Simulation summary

TiSiN2O [Cc] by r²SCAN+rVV10 (remark: doubtful) → hole effective mass mh* harmonically averaged over directions 2.480 m_0
Hf2 Se3 Te3 Zr1 [No. 156], neutral Zr vacancy, relative to the pure elements, supercell of 36 atoms by PBE+D3(BJ) → E_form 4.94 eV
2H-WTe2 [P63/mmc], sheet, 4 layers by revPBE → calculated E_gap 0.88 eV; vs experiment: WTe2 (1T'): band gap 0.06 eV (monolayer, film, epitaxial, approximate, spin-orbit gap, STS and ARPES)
Ca2Ge2Se3Te3 [Cm], (010) surface, 4.8 Å film by PBEsol → calculated E_gap 1.25 eV
rock-salt NaBr [Fm-3m], (110) surface, 8.4 Å film by HSE06@PBE → calculated direct band gap 4.825 eV; vs experiment: bulk NaBr (rock-salt, Fm-3m): band gap 7.5 eV (approximate)
La1 Lu1 O6 Y2 [No. 156] by HSE06@PBE → calculated direct band gap 6.294 eV
Pb5 Se4 Te1 [No. 12], (110)-oriented surface, slab thickness = 8.2 Å by PBE (remark: doubtful: it includes the strain energy of another functional's geometry) → surface energy γ 0.32 J/m2
CdI2-type MgI2, neutral Mg vacancy, calculated in a cell of 27 atoms by r²SCANh (remark: doubtful) → net magnetic moment of the simulation cell (spin only) 2 Bohr magnetons
BaSrTiSnO6 [Pmmm] by r2SCAN → average bond length from Sr to its 12 closest atoms 2.835 Å
Ag1 In1 Sn1 [No. 8], (010)-oriented surface, slab thickness = 4.3 Å by PBE (remark: doubtful) → electronic DOS in a window of about ±0.2 eV centered on the Fermi energy 0.590 states/eV per atom
GaAl [R-3m], (10-10) surface, 8.4 Å film by PET-MAD-S 1.6 (machine-learned potential) → surface energy γ 0.71 J/m2
Ge1 Se1 Sn2 Te2 [No. 156], (11-20)-oriented surface, slab thickness = 6.4 Å by optB86b-vdW → electron affinity 4.32 eV
BaNb3O6 [R3m] by PBEsol (remark: doubtful: this method may have relaxed the cell to another structure than the given one) → cell volume per atom 12.2 A^3/atom; vs experiment: volume 13.19 Å³/atom (diffraction)
MgZnO2 [P-4m2], Ag substituting for Mg, 1 in 8 by HSE06@PBE → calculated largest eigenvalue gap in the neighborhood of the Fermi level 1.753 eV, calculated gap between the highest occupied and lowest unoccupied levels 1.085 eV, net magnetic moment of the simulation cell (spin only) 1 Bohr magnetons, max. atomic spin moment ms 0.323 Bohr magnetons; vs experiment: MgZnO2 (alloy, P63mc): band gap 4.5 eV (film)
Mo1 Te4 W1 [No. 11], Se dopant on a Te site (site 3 of 4), 1-in-16 replacement by PBE (remark: doubtful: it includes the strain energy of another functional's geometry) → ΔE_sub -0.71 eV
As1 P1 Ta2 [No. 44], neutral Li at an interstitial site, calculated in a cell of 36 atoms by PBE → maximum host-atom displacement Δr_max 0.160 Å
Br1 I1 K2 [No. 123] by HSE06 → calculated E_gap 4.15 eV
Sn2GeSi [P3m1] by LDA → electronic DOS in a window of about ±0.4 eV centered on the Fermi energy 0.148 states/eV per atom
C [No. 166] by optB88-vdW (remark: doubtful: the cell's symmetry or starting geometry may have kept it from a lower structure) → cell volume per atom 9.0 A^3/atom; vs experiment: C (Fd-3m): volume 5.67 Å³/atom (diffraction)
Hf4P2Se3SCl2, sheet by PET-OMAD-S (machine-learned potential) → enthalpy of mixing from the two-dimensional end members Hf2PS2Cl and Hf2PSe2Cl of the same structure type 3.973 meV per atom
Fe2 Mn1 Ni3 [No. 10], (001)-oriented surface, slab thickness = 6.1 Å by PBEsol → surface energy γ 2.52 J/m2
SeS2 [C2], neutral Li interstitial, 24-atom cell by PBE+D3 → net magnetic moment of the simulation cell (spin only) 0.999 Bohr magnetons, max. atomic spin moment ms 0.267 Bohr magnetons
BaSrTi2O6 [I4mm], N substituting for O (site 2 of 2), 16.7% N by HSE06 → calculated gap between the highest occupied and lowest unoccupied levels 0.333 eV, net magnetic moment of the simulation cell (spin only) 1 Bohr magnetons, max. atomic spin moment ms 0.566 Bohr magnetons
Ge1 Si1 Ti1 [No. 43], neutral H at an interstitial site, relative to the pure elements, supercell of 36 atoms by PBEsol → E_form 0.25 eV